## F5 La1 Sr1 (space group C2/c, no. 15)
r²SCAN results
formation energy: -4.33 eV/atom

## ordered VMo0.75W0.25 (space group Fmmm, no. 69)
SevenNet-0 (machine-learned potential) results
remark: doubtful: it relaxed to a cell whose proportions differ from the given one's by over 8%
formation energy: -0.08 eV/atom

## LaScNi2Ga2 (space group P-3m1)
MACE-MPA-0 (machine-learned potential) results
formation energy: -0.63 eV/atom

## Nb6WAl (space group Pm-3)
GGA-PBEsol results
formation energy: -0.12 eV/atom

## As1 Au1 Ca1 (space group P6_3mc, no. 186)
PET-MAD-S 1.6 (machine-learned potential) results
remark: doubtful
formation energy: -0.98 eV/atom

## B2 Nb1 (space group P6_3/mmc, no. 194)
GGA-PBEsol results
formation energy: -0.70 eV/atom
observed: B2 Nb1 (P6/mmm): formation enthalpy -181 kJ/mol (298 K, direct synthesis calorimetry)

## Bi1 P1 S3 Sb1 Sc6 (space group C2, no. 5)
r²SCAN results
formation energy: -1.63 eV/atom

## Sn1 Te2 Ti6 (space group P-62m, no. 189)
r²SCAN results
formation energy: -0.40 eV/atom

## ordered BaCdSi0.25Ge0.75 (space group I4mm, no. 107)
r²SCAN results
formation energy: -0.51 eV/atom

## Al2 Ni1 (space group P-3m1, no. 164)
GGA-PBEsol results
formation energy: -0.31 eV/atom

## Au2 In7 Sn1 (space group P1, no. 1)
PET-OMat-S (machine-learned potential) results
formation energy: -0.13 eV/atom

## ordered Cd0.4Hg0.6Te (space group R3m, no. 160)
MS-B86bl results
formation energy: -0.31 eV/atom

## NbRuSi (space group I4mm)
GGA-PBEsol results
formation energy: -0.58 eV/atom

## Ir4 La4 Ni1 Pd1 (space group C2/m, no. 12)
r²SCAN results
formation energy: -0.69 eV/atom

## Co1 Nb1 O6 V1 (space group P1, no. 1)
r²SCAN results
remark: doubtful: it includes the strain energy of another functional's geometry
formation energy: -2.39 eV/atom

## GaAlIn2Sb4 (space group Cm)
SCAN+rVV10 results
remark: doubtful: it includes the strain energy of another functional's geometry
formation energy: -0.15 eV/atom

## C1 O5 Zr6 (space group P4/mmm, no. 123)
r2SCAN+rVV10 results
formation energy: -2.44 eV/atom

## Ti2GaAl (space group Fm-3m)
r²SCAN results
formation energy: -0.32 eV/atom

## Mo2CuAl (space group I4/mmm)
PET-OMAD-S (machine-learned potential) results
formation energy: 0.03 eV/atom

## ZrPd4Pt4 (space group Cm)
HSE results
formation energy: -0.59 eV/atom

## SnSeS (space group I212121)
GGA-PBEsol results
formation energy: -0.29 eV/atom

## CdGaSbTe (space group R3m)
r²SCAN results
formation energy: -0.35 eV/atom

## ordered SrPb2Sb1.5As0.5 (space group Cm, no. 8)
MACE-MPA-0 (machine-learned potential) results
formation energy: -0.43 eV/atom

## Hg3SSeTe (space group Imm2)
GGA-PBEsol results
formation energy: -0.17 eV/atom